tachyhydrite (CaMg2Cl6·12H2O): calculated and measured properties

Volume: expt.: 11.38 Å³/atom (diffraction) | calculated: r²SCAN+rVV10 10.96 Å³/atom
Density: expt.: 1.68 g/cm³ (tachydrite) | calculated: r²SCAN+rVV10 1.74 g/cm³